At the MACE-MPA-0 (machine-learned potential) level, ordered WGe$_{0.5}$Si$_{1.5}$ in #38 ((001) in-plane biaxial strain of -1.5%) shows a volume of 14 Å³/atom. According to PBE, TaIrCo$_2$ in #123 has a volume of 13 Å³/atom. Experiment gives unstrained InF3 (R-3c) a volume of 15.19 Å³/atom (diffraction). At the PBEsol level, indium trifluoride (InF$_3$) in #221 ((001) in-plane biaxial strain of -2.4%) shows a volume of 17 Å³/atom. As measured, SiSe2 (Ibam) has a volume of 28.25 Å³/atom (diffraction). At the PBE level, silicon(IV) selenide (SiSe$_2$) in #136 shows a volume of 22 Å³/atom. According to PBEsol, LaYCu$_2$Sb$_4$ in #99 ((110) in-plane biaxial strain of +2.4%) has a volume of 24 Å³/atom. At the PBE level, IrNi$_2$Au in #47 (under 4.5 GPa pressure) shows a volume of 13 Å³/atom. At the SevenNet-l3i5 (machine-learned potential) level, Ge7C3 in Imm2 (remark: doubtful: it relaxed to a cell whose proportions differ from the given one's by over 8%) shows a volume of 16 Å³/atom. Experimentally, unstrained ZrO2 (P42/nmc) has a volume of 11.13 Å³/atom (diffraction). According to rigid-ion Morse (force field), ZrO2 in P42/nmc (+3% uniaxial strain along [110]) (remark: doubtful) has a volume of 11 Å³/atom. According to optB88-vdW, Sr$_2$Zr$_2$Ir$_4$Ga in #12 has a volume of 21 Å³/atom. At the SevenNet-0 (machine-learned potential) level, ordered SnS$_{1.25}$Se$_{0.75}$ in #8 shows a volume of 26 Å³/atom. At the PBE+U level, MnNiF$_4$ in #65 (ε_[100] = -0.8%, uniaxial) shows a volume of 12 Å³/atom. In experiments on NiAl (Pm-3m) at ambient pressure, the volume is 11.96 Å³/atom (diffraction). According to MACE-MPA-0 (machine-learned potential), CsCl-type nickel monoaluminide (under 4 GPa pressure) has a volume of 12 Å³/atom. At the PBEsol level, indium gallium zinc oxide (InGaZnO$_4$) in #160 (ε_[11$\bar{2}$0] = -3%, uniaxial) shows a volume of 12 Å³/atom. At the revPBE level, CuAu-type LiBi shows a volume of 25 Å³/atom. At the rev-vdW-DF2 level, ordered Cd$_{0.5}$Zn$_{0.5}$O in #123 shows a volume of 12 Å³/atom. At the PET-MAD-S 1.6 (machine-learned potential) level, Hf2Ge in I4/mcm shows a volume of 19 Å³/atom. According to optB86b-vdW, WAsBr in #164 has a volume of 20 Å³/atom. At the PBEsol level, ordered CoGe$_{0.5}$Si$_{0.5}$ in #4 (ε_[100] = +1.5%, uniaxial) shows a volume of 11 Å³/atom. At the PBEsol+D3 level, ordered CdS$_{0.5}$Se$_{0.5}$ in #115 (ε_[100] = +2%, uniaxial) shows a volume of 26 Å³/atom. At the PBEsol level, NbW2CN2 in P3m1 (at 4 GPa) shows a volume of 12 Å³/atom. Measurements on YAlO3 (P63/mmc) find a volume of 12.34 Å³/atom (diffraction). At the optB88-vdW level, cubic perovskite yttrium monoaluminate shows a volume of 10 Å³/atom. According to PBE, ordered Sn$_{0.25}$Ge$_{0.25}$Si$_{0.5}$O$_2$ in #35 (ε_[100] = -2%, uniaxial) has a volume of 9 Å³/atom. According to PBEsol, InGaAsSb in Cm (+3% biaxial strain in the (010) plane) has a volume of 30 Å³/atom. At the PET-OMAD-S (machine-learned potential) level, TaSi$_5$Ge$_6$ in #115 shows a volume of 22 Å³/atom. At the PBE level, Fe$_6$CoPt in #123 (ε_[110] = -1%, uniaxial) shows a volume of 12 Å³/atom. Experimentally, unstrained HgIn (R-3m) has a volume of 24.25 Å³/atom (diffraction). According to r²SCAN+SOC, HgIn in #166 ((0001) in-plane biaxial strain of -2.4%) has a volume of 25 Å³/atom. At the PBE level, Fe2Co3Pt in Cmmm shows a volume of 12 Å³/atom. At the PBE+D3(BJ) level, VAsBr in #156 (ε_[1$\bar{1}$00] = -2%, uniaxial) shows a volume of 19 Å³/atom. According to SevenNet-l3i5 (machine-learned potential), V$_2$InC in #194 ((0001) in-plane biaxial strain of +3%) has a volume of 14 Å³/atom. At the PBEsol level, SbGaNAs in #6 shows a volume of 19 Å³/atom. According to LDA, Cu$_3$O$_4$ in #141 has a volume of 10 Å³/atom. At the MACE-MPA-0 (machine-learned potential) level, Ni7Al2Ge2 in P-6m2 shows a volume of 12 Å³/atom.